Calculations on WHfS₄ (space group P6̄m2, no. 187) ((0001) plane strained biaxially by -1.6%) with rev-vdW-DF2 yield an atomic volume of 19 Å3/atom.
With PET-OMAD-S (machine-learned potential), we obtain for tetragonal SrHfO3 (space group I4/mcm) an atomic volume of 13 Å3/atom.
Calculations on KTaS₃ (space group R3m, no. 160) with PET-OMAD-S (machine-learned potential) (remark: doubtful) yield an atomic volume of 22 Å3/atom.
Calculations on Zr₂CN (space group P4/mmm, no. 123) (P4/mmm atomic arrangement with 67% mixed pairs) with PET-OMAD-S (machine-learned potential) yield an atomic volume of 12 Å3/atom.
Calculations on ZnCdTa2O7 (space group Imma) with MACE-MPA-0 (machine-learned potential) yield an atomic volume of 13 Å3/atom.
With GGA-PBE, we obtain for Cd₃STe₂ (space group I4̄m2, no. 119) ((100) plane strained biaxially by +2%) an atomic volume of 33 Å3/atom.
With rVV10, we obtain for HfSnS₄ (space group P2/m, no. 10) an atomic volume of 23 Å3/atom.
Calculations on α-quartz silica (space group P3₂21, no. 154) with GGA-PBEsol yield an atomic volume of 13 Å3/atom. In the lab, it shows a volume of 12.58 Å³/atom (diffraction).
Calculations on IrCoNiSi6 (space group I4mm) (at 3 GPa) with MACE-MPA-0 (machine-learned potential) yield an atomic volume of 14 Å3/atom.
Calculations on wurtzite AlN (space group P63mc) (+1.2% uniaxial strain along [11-20]) with WC yield an atomic volume of 11 Å3/atom. Measurements on unstrained AlN (P63mc) find a volume of 10.43 Å³/atom (diffraction).
With r²SCAN, we obtain for Sb₂Os₂O₇ (space group Fd3̄m, no. 227) an atomic volume of 12 Å3/atom.
With MACE-MPA-0 (machine-learned potential), we obtain for InGaAl₂O₆ (space group Cm, no. 8) an atomic volume of 11 Å3/atom.
With LDA, we obtain for W₂CoPt (space group Pmm2, no. 25) (under 2 GPa) an atomic volume of 14 Å3/atom.
Calculations on dhcp silver with GGA-PBEsol yield an atomic volume of 17 Å3/atom. In the lab, it shows a volume of 18.04 Å³/atom (diffraction).
With MACE-MPA-0 (machine-learned potential), we obtain for zinc silicon nitride (ZnSiN₂) (space group R3m, no. 160) ((0001) plane strained biaxially by +1.5%) an atomic volume of 11 Å3/atom.
Calculations on Ge3SnZr2O9 (space group Cmmm) (at 12 GPa) with PET-OMat-S (machine-learned potential) yield an atomic volume of 13 Å3/atom.